Computed values

MnCu2SiS4 (Pmn21) by DD-r2SCANH => calculated energy gap 2.46 eV
cubic K2SrCdCl6 (Fm-3m) by AK13 => orientationally averaged effective hole mass (harmonic average) 1.279 mₑ
rhombohedral BaSr2Ga3Sn3H3 (R3) by MACE-MPA-0 (machine-learned potential) (remark: without LO-TO splitting) => highest phonon wavenumber at q = 0 (without LO–TO splitting) 1110 cm-1
Sc2InN3 (I4/mmm), +2.25% biaxial strain in the (001) plane, other dimensions held by PBEsol => calculated lowest direct bandgap 0.545 eV
orthorhombic In3GaSb4 (Amm2) by PET-MAD-S 1.6+D3(BJ) (machine-learned potential) => lowest zone-centre optic mode frequency (negative when imaginary) 34.28 cm-1, directionally averaged lattice thermal conductivity κ_L at 300 K 11.08 W/m·K, direction-averaged lattice contribution to the thermal conductivity at 300 K with every element isotopically pure 11.14 W/m·K
tetragonal LaNiO2 (P4/mmm), -3% biaxial strain in the (100) plane by HSE06 => calculated energy gap 0.00 eV
cubic SnGe5N8 (F-43m) by BEEF-vdW (remark: doubtful) => orientationally averaged effective hole mass (harmonic average) 1.010 mₑ
tetragonal CdHgC4N4S4 (I-4) by PBEsol => Γ-point frequency of the computational cell's topmost phonon branch 2163 cm-1
trigonal CdS (cadmium(II) sulfide) (P3121) by PET-MAD-S 1.6 (machine-learned potential) => cell volume per atom 22.1 Å3/atom; vs experimental value: CdS (F-43m): volume = 24.81 Å³/atom (diffraction)
monoclinic TeSe3O8 (Pm) by rVV10 => cell volume per atom 14.9 Å3/atom
Nb2PtAu (I4/mmm) by PET-OMat-S (machine-learned potential) => bulk modulus B 195 GPa
monoclinic SnPb2SiO8 (C2/m) by B3LYP => calculated lowest direct bandgap 1.479 eV